Simulation summary

orthorhombic F6NO2Os in Cmmm, P = 6 GPa by LDA → cell volume per atom 10 Å3/atom
Ta4Mo in R-3m, +1.5% uniaxial strain along [11-20] by EAM (force field) → cell volume per atom 18 Å3/atom
Cd2STe in I-42d by r2SCAN → cell volume per atom 30 Å3/atom
cubic K3NaS4Ti in P-43m by LAK → cell volume per atom 45 Å3/atom
V2Cr3 in I4/mmm, -1% biaxial strain in the (110) plane by r2SCAN+rVV10 → cell volume per atom 12 Å3/atom
hexagonal Au2Ba in P6/mmm by LDA → cell volume per atom 27 Å3/atom [observed: volume 27.44 Å³/atom (diffraction)]
MoW2H3 in Cmcm by r2SCAN-L → cell volume per atom 9 Å3/atom
Cu4Hg2SiGeS8 in Pm, +1% uniaxial strain along [100] by PBEsol → cell volume per atom 19 Å3/atom
orthorhombic BaCu2GeSe4 in I222, +0.75% (001) biaxial strain by rev-vdW-DF2 → cell volume per atom 27 Å3/atom
tetragonal GaMgYZn2 in I-4m2 by r2SCAN → cell volume per atom 19 Å3/atom
In6PAs3Sb2 in P-4m2 by TM → cell volume per atom 30 Å3/atom
BaSe2 in I4/mcm by r2SCAN → cell volume per atom 32 Å3/atom [observed: BaSe2 (C2/c): volume 33.10 Å³/atom (diffraction)]
KRb3Br3ClF4 in Amm2 by SevenNet-l3i5 (machine-learned potential) → cell volume per atom 28 Å3/atom
monoclinic Co10NbTa in C2/m by r2SCAN+rVV10 → cell volume per atom 12 Å3/atom
tetragonal Nb4Ta3 in I4/mmm, +1.5% (110) biaxial strain by PBEsol → cell volume per atom 18 Å3/atom
monoclinic LiRbS2Zn in C2/c by PBEsol → cell volume per atom 22 Å3/atom
tetragonal BaCdGaGe2 in I-4m2 by r2SCAN+SOC → cell volume per atom 24 Å3/atom
Rh2AuGe in P4/mmm by PET-OMat-S (machine-learned potential) → cell volume per atom 15 Å3/atom
monoclinic Hg4MgS5SeZn in Cm by LDA → cell volume per atom 24 Å3/atom
211 MAX phase vanadium aluminum carbide, -1.5% (11-20) biaxial strain by HISS → cell volume per atom 11 Å3/atom
SnGeSe4 in C2/m, -1.5% biaxial strain in the (100) plane by BEEF-vdW → cell volume per atom 27 Å3/atom
orthorhombic AuHgPd2Sc2 in Amm2 by r2SCAN+SOC → cell volume per atom 18 Å3/atom
berndtite (tin(IV) sulfide) in P-3m1 by r2SCAN+rVV10 → cell volume per atom 23 Å3/atom
Pb4SiGe3 in P3m1, -2.25% biaxial strain in the (10-10) plane by HSE06 → cell volume per atom 30 Å3/atom